First-principles data

We ran r2SCAN+rVV10 with HSE06 band edges on phosphorus on the antimony site in ZnSr2SbP (P21/m) (in the growth regime where the defect forms most readily) and found that its formation energy with the Fermi level at midgap is 0.48 eV.

We ran r2SCAN with HSE06 band edges on interstitial S in Zn4Se3S (P-43m) (in the growth that favours it most) and found that its energy of formation for net charge +2 with the electron chemical potential at the VBM is 1.92 eV, its energy of formation for net charge +1 with the electron chemical potential at the VBM is 1.77 eV, its energy of formation for net charge 0 with the electron chemical potential at the VBM is 2.42 eV and its energy of formation for net charge -2 with the electron chemical potential at the VBM is 7.41 eV.

We ran r2SCAN with HSE06 band edges on an antimony-on-tellurium substitution in AlYTeO6 (P-31c) (remark: further charges may be stable) and found that its ZPL of the conduction-band-to-defect transition (initial charge state 0) is 4.07 eV, its Franck–Condon shift for electron capture at charge 0 is 1.31 eV, its ⟨ħω⟩ (e⁻ capture, initial q = 0) is 57 meV, its lower limit on the Huang–Rhys factor for electron capture by a center of charge 0 is 23.1, its classical barrier for nonradiative electron capture in the 0 charge state is 1.45 eV and its peak emission energy Eem for electron capture at charge 0 (if radiative) is 2.76 eV.

We ran r2SCAN+rVV10 on a (001)-oriented Ba2GeSb4S10 surface (P42/mbc) (2 S termination above Ba2Ge and, on the other side, 2 S termination above Sb4S2) and found that its average surface energy is 0.45 J/m2 and its directionally averaged mean tensile surface stress f is 0.4 N/m.

We ran r2SCAN meta-GGA on a neutral vacant aluminum site in A15 AlMo3 (aluminum chemical potential at its upper limit) and found that its formation energy of the unrelaxed defect is 4.05 eV and its ΔM_net is 0.0 Bohr magnetons.

When O on As's site next to a vacancy of Ga in zinc-blende GaAs (F-43m) is calculated with HSE06 hybrid DFT (remark: v_Ga can rearrange into a lower defect), the pair binding energy ((O(As)–Va(Ga))⁰ from O(As)¹⁺ + Va(Ga)¹⁻, positive = bound) is 1.59 eV, the pair binding energy ((O(As)–Va(Ga))¹⁻ from O(As)¹⁺ + Va(Ga)²⁻, positive = bound) is 1.78 eV and the pair binding energy ((O(As)–Va(Ga))²⁻ from O(As)¹⁺ + Va(Ga)³⁻, positive = bound) is 2.01 eV.

We ran HSE06 hybrid DFT on an aluminum-on-titanium substitution in anatase titanium dioxide (remark: shallow levels aren't counted) and found that its minimum stable charge is -1 e.

When a (10-10)-oriented AlB2-type chromium diboride surface (a half layer of Cr termination above B) is calculated with r2SCAN meta-GGA, the sphere-integrated magnetic moment of the topmost chromium atoms is 1.92 Bohr magnetons.

We ran r2SCAN meta-GGA on V2Mg2CuO8 (P21/c) and found that its formation energy is -2.46 eV per atom.

We ran r2SCAN meta-GGA on a (10-10)-oriented Ba2H3Br surface (P-3m1) (a half layer of HBr termination above BaH, from the bulk band edges) and found that its valence band maximum below the vacuum level is 4.46 eV.

We ran r2SCAN with HSE06 band edges on interstitial H in CaGa2O4 (Pna21) and found that its ε(1−/1+) − Ev is 4.17 eV and its Ec − ε(1−/1+) is 0.70 eV.

We ran r2SCAN+rVV10 on Cu2TiF8 (C2/m) and found that its monolayer electron affinity χ is 6.30 eV, its layer thickness between outermost atomic planes is 2.50 Å, its bulk interlayer spacing is 3.54 Å and its min. interlayer contact length is 2.51 Å.

When a (101)-oriented AlGaPd2Sr surface (P4/nmm) (a half layer of Sr termination above PdGa) is calculated with r2SCAN meta-GGA, the surface energy γ is 1.08 J/m2.

We ran HSE06 hybrid DFT on a phosphorus–niobium defect pair (P(Se)–Nb(W)) in 2H-tungsten diselenide and found that its defect magnetic moment μ in the q = 0 state is 0 Bohr magnetons, its defect magnetic moment μ in the q = -1 state is 1 Bohr magnetons and its defect magnetic moment μ in the q = -2 state is 0 Bohr magnetons.

We ran HSE06 hybrid DFT on a random solid solution of Ba0.381Pb0.619TiO3 (P4mm) and found that its gaps to the conduction edge at other points (Z) is 3.32 eV.

When arsenic on the sulfur site in In4CdAs4S (R3m) (in the growth regime where the defect forms most readily) is calculated with r2SCAN+rVV10 with HSE06 band edges, the formation energy with the Fermi level at midgap is 0.34 eV.

We ran r2SCAN+rVV10 on the (01-1) surface of AgBSe2 (P-1) (ending in Se over B and Ag) and found that its surface energy γ is 0.27 J/m2.

When an interstitial hydrogen atom in In2Sr3P4 (Pnnm) (in the growth regime where the defect forms most readily) is calculated with r2SCAN+rVV10 with HSE06 band edges, the formation energy with the Fermi level at midgap is 1.04 eV.

When a copper self-interstitial in delafossite copper scandium oxide (R-3m) is calculated with r2SCAN with HSE06 band edges, the number of unpaired electrons in the +1 charge state is 0.00, the number of unpaired electrons in the 0 charge state is 1 and the number of unpaired electrons in the -1 charge state is 0.00.

When Fe2Y5Te2 (Cmcm) is calculated with r2SCAN+rVV10, the cell volume per atom is 25.4 Å^3/atom. In experiments on Fe2Y5Te2 (Cmcm), the volume is 25.20 Å³/atom (diffraction).

We ran HSE06 hybrid DFT on a hydrogen–boron defect pair (H(i)–B(Si)) in 4H-silicon carbide (remark: at or just beyond a band edge in HSE06) and found that its ε(2−/1−) − Ev is 3.19 eV and its Ec − ε(2−/1−) is -0.05 eV.

We ran r2SCAN meta-GGA on a lithium–carbon defect pair (Li(i)–C(O)) in monoclinic gallium oxide (remark: the host may rearrange around C_O–Li_i(+3)) and found that its metastable ε(2+/3+) − Ev is 1.19 eV.

When an antimony-on-germanium substitution in PdGeSeS2 (C2/m) is calculated with r2SCAN+rVV10 with HSE06 band edges, the ZPL (h⁺ capture at q = 0) is 1.13 eV, the lattice relaxation energy for hole capture by the 0 charge state is 0.36 eV, the average phonon energy ⟨ħω⟩ for hole trapping at a defect of charge 0 is 21 meV, the lower-bound estimate of the Huang–Rhys parameter S for hole trapping in charge state 0 is 16.9, the classical energy barrier for hole capture by multiphonon emission at charge 0 is 0.41 eV and the PL band maximum ħω_max for radiative capture of a VBM hole in charge state 0 is 0.77 eV.

When the (10-10) surface of ZnO (P63mc) (ending in ZnO over Zn2O2, from the bulk band edges) is calculated with HSE06 hybrid DFT, the conduction band minimum below the vacuum level is 4.39 eV. In the lab, ZnO (wurtzite, P63mc) shows an electron affinity of 4.35 eV.